With r2SCAN+D3(BJ)-ATM, we obtain for a (11-20)-oriented surface of In3GaP2Sb2 (space group R3m) (4.3 Å film) an ionisation energy of 5.29 eV. Calculations on a neutral Si vacancy (site 6 of 7) in GeSi7 (space group Pmn21) (32-atom cell, Si-rich) with DFT-HSE06 (remark: doubtful: it includes the strain energy of another functional's geometry) yield a defect formation energy of 4.11 eV. Calculations on TaPd2Au (space group Fmmm) with HSE12s yield a DOS near E_F (about ±0.4 eV) of 0.485 states/eV per atom, a Hill shear modulus of 75.24 GPa, a VRH Young's modulus of 202.9 GPa, a VRH Poisson's ratio of 0.348, a longitudinal acoustic velocity (polycrystalline average) of 4.545 km/s and a transverse acoustic velocity v_T in polycrystalline form of 2.192 km/s. With DFT-PBEsol, we obtain for a (101)-oriented surface of MgHf2Ir3 (space group P4/mmm) (12.0 Å film) a specific surface energy of 2.51 J/m^2. Calculations on a (100)-oriented surface of PtNi2 (space group C2/m) (7.7 Å film) with DFT-r2SCAN yield a vacuum work function of 4.54 eV. Calculations on Bi_Cd in K2CaCdSb2 (space group P-4m2) (1 in 4) with vdW-DF-cx (remark: doubtful: the moment doesn't fit the electron count, so bands are partly filled on this k-mesh) yield a net spin magnetisation per cell of 0.704 Bohr magnetons and a largest atomic spin magnetic moment of 0.231 Bohr magnetons. Calculations on Cd_Bi in FeBi2 (space group I4/mcm) (1 in 16) with DFT-PBEsol yield a DOS near E_F (about ±0.4 eV) of 0.894 states/eV per atom, a degree of spin polarisation around E_F of -53.26 % and a largest atomic spin magnetic moment of 2.465 Bohr magnetons. Calculations on a (010)-oriented surface of Ca2PbSnO6 (space group P2_1/c) (8.7 Å film) with SevenNet-0+D3(BJ) (machine-learned potential) yield a specific surface energy of 1.32 J/m^2. Calculations on a (10-11)-oriented surface of Ag5Cu4 (space group P-3m1) (9.5 Å film) with DFT-r2SCAN yield an average nearest-neighbor distance of 2.607 Å, a film thickness measured between the outermost atomic centers of 9.921 Å and a minimum atomic pair distance r_min of 2.425 Å. Calculations on Ca2PdPtIn12 (space group I4/mmm) with DFT-r2SCAN yield a cell volume per atom of 25.4 Å³/atom. With DFT-r2SCAN, we obtain for Cu2ZnSiS2Te2 (space group Fmm2) a directionally averaged hole effective mass (harmonic mean) of 0.442 m0. Calculations on C8N4H24BrCl (space group P21) with DFT-HSE06 (remark: doubtful: it includes the strain energy of another functional's geometry) yield a ΔH_mix relative to C4N2H12Br (P21/c) and C4N2H12Cl (P21/c) of 0.230 meV per atom. With DFT-PBEsol, we obtain for Cu_Mg in ordered Mg0.5Zn0.5S (space group P-4m2) (1 in 8) a ΔE_sub of 3.06 eV. With DFT-HSE06, we obtain for spinel CdAl2O4 a calculated band gap of 4.51 eV. Calculations on a (010)-oriented surface of CdSnZnO3 (space group P2_1/m) (6.6 Å film) with DFT-HSE06 yield an ionisation energy of 5.42 eV. With DFT-PBEsol, we obtain for La_Y⁰ (site 1 of 2) in LaY3Te4 (space group Cmmm) (32-atom cell) a DOS near E_F (about ±0.4 eV) of 0.613 states/eV per atom. Calculations on Zn_Li in layered LiNbO2 (1 in 8) with r2SCAN+rVV10 yield a ΔE_sub of 4.49 eV. Calculations on a (010)-oriented surface of SrN6 (space group Fddd) (5.7 Å film) with DFT-HSE06 yield an average nearest-neighbor distance of 1.368 Å, a film thickness measured between the outermost atomic centers of 4.188 Å and a minimum atomic pair distance r_min of 1.152 Å. With HSE06+D3, we obtain for a freestanding sheet of Ge2PtSe2Te2 (space group C2/m) (2 layers) an electron affinity χ of 4.73 eV. With DFT (LDA), we obtain for Vac_Mg⁰ in MgIn2VO6 (space group R3) (40-atom cell) a DOS near E_F (about ±0.4 eV) of 0.268 states/eV per atom, a degree of spin polarisation around E_F of 67.43 %, a net spin magnetisation per cell of 2 Bohr magnetons and a largest atomic spin magnetic moment of 0.547 Bohr magnetons. With DFT-PBEsol, we obtain for the (110) surface of CaYRh2 (space group P4/mmm) (4.8 Å film) a vacuum work function of 3.18 eV. With r2SCAN+rVV10, we obtain for Mg substituting for Si in CuSiO3 (space group Pmma) (25% Mg) (remark: not the ground state) a calculated largest spacing between adjacent energy levels near the Fermi level of 2.353 eV and a calculated HOMO-LUMO gap of 0.000 eV. Measurements on undoped CuSiO3 (dehydrated dioptase, R-3) find a band gap of 3.52 eV (powder, 300 K, UV-VIS reflectance). Calculations on Re_Sr (6-fold site) in Sr3SiO5 (space group P4/ncc) (1 in 12) with DFT-HSE06 yield a unit-cell edge length a of 7.037 Å, a unit-cell edge length c of 10.70 Å, an average distance from the dopant site to its 6 nearest neighbors of 2.604 Å and a ΔV_atom/V_atom of -0.457 %. Calculations on V_Sn⁰ in AgSn2 (space group I4/mmm) (27-atom cell) with r2SCAN+SOC yield a DOS near E_F (about ±0.4 eV) of 0.388 states/eV per atom.